First-principles data

HSE06 hybrid DFT run on BiScO₄ [No. 119] finished: net magnetic moment = 0.00 μB/atom
HSE06 hybrid DFT run on Mg₂GeO₄ [No. 74] finished: calculated band gap = 4.93 eV; vs experiment: Mg2GeO4 (spinel, Fd-3m): optical gap 5.1 eV (film, spectroscopic ellipsometry)
anisotropic Eliashberg theory in r²SCAN run on NaMo3N4 [R3m] finished: superconducting temperature by anisotropic Eliashberg theory in r2SCAN = 6.3 K
r²SCANh run on PbNiMn₂O₆ [No. 148] finished: formation energy = -1.75 eV/atom
r2SCAN meta-GGA run on WSi₂ [No. 66] finished: volume = 13.4 Å³/atom; vs experiment: WSi2 (I4/mmm): volume 13.48 Å³/atom (diffraction)
HSE06 hybrid DFT run on InTa7O19 [P-6c2] finished: net magnetic moment = 0.00 μB/atom
r²SCAN+rVV10 run on Zn₆Ga₂Sb₄Te₅ [No. 4] finished: calculated band gap = 1.10 eV
GGA-PBEsol run on MgNi₃Ge₂ [No. 183] finished: bulk modulus = 123 GPa
G₀W₀@r²SCAN run on Ca₃LaHfTa₃O₁₄ [No. 166], start: r²SCAN, carriers: holes finished: hole mass by G0W0, in the lightest direction = 1.23 mₑ, hole mass by G0W0, in the heaviest direction = 5.24 mₑ, assured density-of-states mass of the holes by G0W0 = 2.74 mₑ, complexity factor of the holes by G0W0 = 1.1, assured complexity factor of the holes by G0W0 = 1.1
r2SCAN meta-GGA run on MgHg₂ [No. 180], (0001) facet finished: surface energy = 0.29 J/m2
r²SCAN+rVV10 run on InPb₂Bi [No. 187] finished: volume = 29.4 Å³/atom
r2SCAN meta-GGA run on Sc₃HfAs₄ [No. 221] finished: shear modulus = 70 GPa, Young's modulus = 172 GPa
HSE06 hybrid DFT run on Cs2GaSb2 [Pnma] finished: calculated least direct gap = 1.53 eV
r2SCAN meta-GGA run on Cu3In8GaSe14 [P1] finished: net magnetic moment = 0.00 μB/atom
HSE06 with independent particles run on ZnS [No. 194], wavelength: 193 finished: absorption coefficient at 193 nm on HSE06's bands = 114.29 per μm, electronic permittivity by independent particles on HSE06's bands = 5.20; vs experiment: ZnS (zincblende, F-43m): electronic permittivity 5.07
Boltzmann equation in PET-MAD, on a structure that the potential relaxed and DFT didn't run on PtSnSe [No. 198], temperature: 300 finished: mean lattice thermal conductivity at 300 K by the Boltzmann equation in a learned potential = 10.93 W/(m K), lattice thermal conductivity in its best direction at 300 K by the Boltzmann equation in a learned potential = 10.93 W/(m K), lattice thermal conductivity in its worst direction at 300 K by the Boltzmann equation in a learned potential = 10.93 W/(m K), ratio of the best direction's lattice thermal conductivity to the worst's at 300 K by the Boltzmann equation in a learned potential = 1.00, mean lattice thermal conductivity with one isotope of each element at 300 K by the Boltzmann equation in a learned potential = 11.15 W/(m K), mean width of the phonons, as a share of their frequency, at 300 K by the Boltzmann equation in a learned potential = 0.45 %